compound	symmetry	case	measured	functional	remark	result
antifluorite K2Se	-	-	-	GW (G₀W₀@PBE)	-	calculated band gap 3.94 eV
o-HfO2	Pca2_1, #29	(010) plane strained biaxially by +0.8%	unstrained HfO2 (tetragonal, P42/nmc): density 10 g/cm³	DFT-PBEsol	-	lattice constant a 5.246 Å; b-axis lattice constant 4.969 Å; lattice parameter c 5.061 Å; crystal density 10.60 g/cc; mean nearest-neighbour (NN) spacing 2.055 Å; min. O–1NN distance 2.025 Å
InGaAl2O6	R3	-	-	rSCAN	doubtful: it includes the strain energy of another functional's geometry	heat of formation -2.57 eV atom⁻¹
InK3Cl6	Fm-3m, #225	-	-	DFT-PBEsol	doubtful	hole conductivity effective mass (directional harmonic mean) 2.108 mₑ
PbMgO2	P4mm, #99	-	-	rev-vdW-DF2	-	calculated lowest direct bandgap 2.431 eV
Ga2AlIn3P6	P31m, #157	(0001) plane strained biaxially by -1%	-	GFN1-xTB (tight binding)	-	volume 23.6 A^3/atom
TiIn2MnO6	P-6m2, #187	under uniaxial strain of -1% in the [11-20] direction	-	DFT (LDA)	-	lattice parameter c 11.95 Å; crystal density 6.283 g/cc; mean nearest-neighbour (NN) spacing 1.968 Å; min. O–1NN distance 1.901 Å; distance from O to its farthest first-shell neighbor 2.216 Å; average transverse strain 0.353 %
Zn2STe	R3m, #160	-	-	Stillinger-Weber (force field)	-	Hill-averaged shear modulus G_H 36.51 GPa; Young's modulus (Voigt–Reuss–Hill average) 97.10 GPa; C11 175.5 GPa; C12 85.79 GPa; C13 58.43 GPa; C33 123.1 GPa
CuAl	Pm-3m	-	CuAl (C2/m): volume 14.03 Å³/atom (diffraction)	optB88-vdW	-	volume 13.6 A^3/atom
In4Se3S	Cm, #8	-	-	r2SCAN+D3(BJ)	-	volume 28.8 A^3/atom
Fe2GeS2Se	Pc	-2.4% uniaxial strain along [001], other dimensions held	-	GLLB-SC	-	calculated lowest direct bandgap 0.582 eV
FeAl2O4	Fd-3m	-	-	DFT-PBE	-	max. atomic spin moment m_s 3.480 μB